Calculated properties

r²SCAN run on HfMoAl (Pnma, orthorhombic) finished: mean atomic volume = 17.6 Å³/atom
r²SCAN run on Na2In2B2P4O16(OH)2 (P21/c, monoclinic) finished: mean atomic volume = 11.2 Å³/atom; vs experiment: volume = 11.12 Å³/atom (diffraction)
r²SCAN run on SrZnGa2 (Pnma, orthorhombic) finished: mean atomic volume = 22.3 Å³/atom
r²SCAN run on CoBe3 (I4/mmm) finished: mean atomic volume = 8.3 Å³/atom